Simulation summary

| crystal | symmetry | system | functional | result | observed |
|---|---|---|---|---|---|
| rhombohedral nickel trifluoride | #167 | - | LDA | largest spin moment on one atom 0.778 μB | - |
| orthorhombic La₂Co₃ | #64 | -1% biaxial strain in the (001) plane | MACE-MPA-0 (machine-learned potential) | volume 19.1 Å³ per atom | unstrained La2Co3 (Cmce): volume = 19.59 Å³/atom (diffraction) |